First-principles data

orthorhombic Na<sub>2</sub>FeO<sub>4</sub> in Cmcm, No. 63, ε<sub>biax</sub> = -1.6% in the (001) plane
functional: DFT-PBE
largest atomic spin magnetic moment: 1.179 Bohr magnetons
strain energy per atom: 1.335 meV atom⁻¹
average of the two in-plane principal stresses (tension taken as positive): -0.988 GPa

VWS4, two-dimensional crystal
functional: DFT-PBEsol
WF: 5.88 eV

WZ InP, +1% [0001] uniaxial strain
functional: DFT-r2SCAN
strain energy per atom: 0.953 meV atom⁻¹
uniaxial stress σ (positive in tension): 1.191 GPa

tetragonal InMn<sub>2</sub>AlSn<sub>2</sub> in P4mm, No. 99, without spin polarization
functional: DFT-r2SCAN
D(E) averaged from about 0.4 eV below to about 0.4 eV above E<sub>F</sub>: 0.955 states/eV per atom

monoclinic Ag<sub>2</sub>GeS<sub>3</sub> in Cc, No. 9
functional: DFT (LDA)
calculated band gap: 0.27 eV
experimental value: Ag2GeS3 (Cmc21): band gap = 1.98 eV (optical absorption edge)

rocksalt TaC in Fm-3m, No. 225
functional: MS2
D(E) averaged from about 0.2 eV below to about 0.2 eV above E<sub>F</sub>: 0.303 states/eV per atom
average electron speed at the Fermi level: 9.838 10⁵ m/s

tetragonal SrMg<sub>4</sub>Si<sub>3</sub> in P4/mmm, No. 123
functional: DFT-PBEsol
D<sub>calc</sub>: 2.576 g/cc
average nearest-neighbor distance ⟨d<sub>NN</sub>⟩: 2.724 angstrom
lattice constant a: 4.488 angstrom
unit cell dimension c: 8.614 angstrom
Sr-site bond length averaged over the 16 nearest neighbours: 3.463 angstrom

rhombohedral AgAl in R-3m, No. 166, -3% [1-100] uniaxial strain
functional: DFT-PBEsol
D(E) averaged from about 0.2 eV below to about 0.2 eV above E<sub>F</sub>: 0.326 states/eV per atom
strain energy per atom: 1.433 meV atom⁻¹
uniaxial stress σ (positive in tension): -1.602 GPa

ZrS<sub>2</sub>, ultrathin sheet, strained -1.5% along both in-plane axes
functional: PET-OMat-S+D3(BJ) (machine-learned potential)
strain energy per atom: 6.074 meV atom⁻¹
avg. in-plane σ<sub>2D</sub> (tension > 0): -1.794 N/m

tetragonal CsTlIBr in P4/mmm, No. 123
functional: DFT-PBE
electron effective mass m*: 0.49 mₑ

ideal β-cristobalite SiO<sub>2</sub>, -2.4% [111] uniaxial strain
functional: PET-OMAD-S+D3(BJ) (machine-learned potential)
remark: without LO-TO splitting
highest optical phonon frequency at Γ: 1221 cm^-1
experimental value: unstrained SiO2 (P42/mnm): highest zone-centre phonon = 966.2 cm⁻¹ (Raman)

CdO, ultrathin sheet
functional: DFT-r2SCAN
conduction band minimum below the vacuum level: 4.01 eV

Ba2Sc4ZrTiO12 in Pm
functional: DFT-PBEsol
heat of formation: -3.28 eV atom⁻¹

TiS2, sheet, on the lattice of SnS2
functional: DFT-PBEsol
conduction band minimum below the vacuum level: 5.75 eV

tetragonal Ga<sub>5</sub>AsSb<sub>4</sub> in I-4m2, No. 119, ε<sub>biax</sub> = -1% in the (110) plane
functional: MACE-MPA-0 (machine-learned potential)
strain energy per atom: 1.202 meV atom⁻¹
average of the two in-plane principal stresses (tension taken as positive): -0.678 GPa

GaAl3N4 in P-4m2, at 20 GPa
functional: DFT-PBEsol
lattice constant a: 3.034 angstrom
unit cell dimension c: 8.539 angstrom
D<sub>calc</sub>: 4.365 g/cc
average nearest-neighbor distance ⟨d<sub>NN</sub>⟩: 1.848 angstrom
shortest N–X distance (X in the first shell): 1.840 angstrom
largest N–ligand distance in the first coordination shell: 1.890 angstrom

rhombohedral NaMoO<sub>3</sub> in R-3c, No. 167
functional: DFT-PBEsol
atomic volume: 11.4 Å³ per atom

orthorhombic InAlAsSb in Pmm2, No. 25
functional: DFT-PBE
calculated band gap: 0.00 eV

TaVCSn in Pmm2
functional: DFT-PBE
lowest optical-branch frequency at the BZ center (negative for an imaginary mode): -29.18 cm^-1

trigonal Ti<sub>2</sub>Mo<sub>2</sub>SeTe<sub>7</sub> in P3m1, No. 156
functional: DFT (LDA)
calculated band gap: 0.00 eV

orthorhombic CdSnHg<sub>2</sub>Se<sub>4</sub> in Pmmm, No. 47, -4.5% biaxial strain parallel to (001), zero out-of-plane strain
functional: DFT-PBEsol
remark: doubtful: the k-mesh, or the interpolation on it, may be too coarse
D(E) averaged from about 0.2 eV below to about 0.2 eV above E<sub>F</sub>: 0.206 states/eV per atom

hexagonal Li<sub>3</sub>Bi in P6<sub>3</sub>/mmc, No. 194
functional: DFT-PBE
C33: 65.14 GPa
C44: 13.65 GPa
polycrystalline Poisson's ratio ν (Hill average): 0.178
longitudinal sound speed in the polycrystalline material: 3.439 km s⁻¹
transverse sound velocity v<sub>t</sub> of the polycrystalline aggregate: 2.153 km s⁻¹
θ<sub>D</sub> from the mean sound velocity: 255.3 K

monoclinic PtPd<sub>2</sub>IrSi<sub>4</sub> in Pm, No. 6
functional: DFT-PBEsol
D<sub>calc</sub>: 10.18 g/cc
average nearest-neighbor distance ⟨d<sub>NN</sub>⟩: 2.415 angstrom
lattice constant a: 5.505 angstrom
b lattice parameter: 3.512 angstrom
unit cell dimension c: 6.014 angstrom
angle β between the conventional lattice vectors a and c: 90.42 degrees

rutile IrO<sub>2</sub>
functional: DFT-PBE
D(E) averaged from about 0.2 eV below to about 0.2 eV above E<sub>F</sub>: 0.489 states/eV per atom